Si2GeO6 in C222
functional: DFT (LDA)
remark: doubtful
hole mass (harmonic mean over directions): 2.911 m_e

BaBi2 in Cmcm
functional: PET-OMat-S (machine-learned potential)
remark: without LO-TO splitting
highest zone-center phonon: 105 cm-1

Al2PAs in P3m1
functional: DFT-PBE
volume: 22.2 Å³/atom

wurtzite CdS in P63mc, -1.2% uniaxial strain along [0001]
functional: PBE+D3
volume: 25.1 Å³/atom
expt.: unstrained CdS (P63mc): volume = 25.12 Å³/atom (diffraction)

ordered Cd0.5Zn0.5SnO3 in R3, applied [11-20]–[0001] shear of +3%
functional: MACE-MPA-0 (machine-learned potential)
energy relative to the unstrained cell: 0.627 meV/atom
shear stress: 0.528 GPa

ordered Sn1.5Si1.5C in P3m1
functional: PET-OMAD-S (machine-learned potential)
formation energy: 1.22 eV/atom

ordered Mg0.5Zn0.5S0.25Te0.75 in Pm, -0.8% (001) biaxial strain
functional: PBE+D3(BJ)
hole mass (harmonic mean over directions): 0.298 m_e

ZrTeSe in P3m1
functional: DFT (r2SCAN)
density of states within about 0.2 eV of the Fermi level: 0.187 states/eV per atom
mean Fermi velocity: 4.060 10⁵ m/s

ZrNbC2 in P-6m2
functional: PW91
density of states within about 0.2 eV of the Fermi level: 0.712 states/eV per atom
mean Fermi velocity: 2.941 10⁵ m/s

ordered Zr0.5Ti0.5O2 in Pmn21, +1% (001) biaxial strain
functional: DFT (LDA)
remark: doubtful
hole mass (harmonic mean over directions): 2.529 m_e

RhNi2Cu2Al5 in Cm, applied [001]–[010] shear of +4.5%
functional: DFT (r2SCAN)
density of states within about 0.2 eV of the Fermi level: 0.350 states/eV per atom
energy relative to the unstrained cell: 5.985 meV/atom
shear stress: 3.104 GPa

ordered W0.8Mo0.2N in P-6m2, uniaxial strain ∥ [0001]: +2%
functional: DFT-PBEsol
lattice constant a: 2.830 Å
lattice constant c: 14.64 Å
density: 14.74 g/cm³
mean distance to the nearest neighbour: 2.181 Å
shortest distance from N to its first shell of neighbours: 2.151 Å
longest distance from N to its first shell of neighbours: 2.231 Å

spinel CdGa2O4 in Fd-3m
functional: SevenNet-0+D3(BJ) (machine-learned potential)
volume: 11.7 Å³/atom

CoRu in R-3m
functional: DFT-PBE
remark: not the ground state
density of states within about 0.2 eV of the Fermi level: 1.329 states/eV per atom
mean Fermi velocity: 4.189 10⁵ m/s

GeSSe, sheet, +2% biaxial strain in its plane
functional: DFT-PBE
remark: doubtful
ionization potential: 6.30 eV

VTa2NbSe8 in Pmmm
functional: DFT (r2SCAN)
density of states within about 0.4 eV of the Fermi level: 0.497 states/eV per atom
spin polarisation near the Fermi level: 29.48 %
largest spin moment on one atom: 1.726 μB

PbSi3C in C2/m, at 2 GPa
functional: rev-vdW-DF2
density of states within about 0.2 eV of the Fermi level: 0.214 states/eV per atom

Cu2MnTiS4 in I-42m
functional: DFT-PBE
remark: not the ground state
largest spin moment on one atom: 4.218 μB

ordered AlAs0.5Sb0.5 in P-4m2, +2% (001) biaxial strain
functional: GW (G0W0@PBE)
computed band gap: 0.94 eV

Sr2MoO4 in I4/mmm, same cell size and shape as Sr2VO4
functional: DFT (r2SCAN)
computed band gap: 0.00 eV
expt.: unstrained Sr2MoO4 (I4/mmm): band gap = 0 eV (a metal, no gap)

iron arsenic sulfide in P21/c
functional: DFT-PBEsol
lattice constant a: 5.663 Å
lattice constant b: 5.592 Å
lattice constant c: 5.684 Å
density: 6.488 g/cm³
mean distance to the nearest neighbour: 2.223 Å
β of the conventional cell: 112.2 °
expt.: a = 5.761, b = 5.684, c = 5.767 Å (single crystal, 298 K, single-crystal X-ray diffraction, on the paper's own axes), density = 6.204 g/cm³ (arsenopyrite, natural mineral, slightly As-rich)

Pb2TiHfO6 in Pmm2
functional: SevenNet-0 (machine-learned potential)
lowest optical phonon at the zone centre (negative if imaginary): -40.48 cm⁻¹

VSe2, sheet
functional: DFT-PBEsol
work function: 5.49 eV

CoCuTe4 in P21/c
functional: DFT (LDA)
density of states within about 0.4 eV of the Fermi level: 0.426 states/eV per atom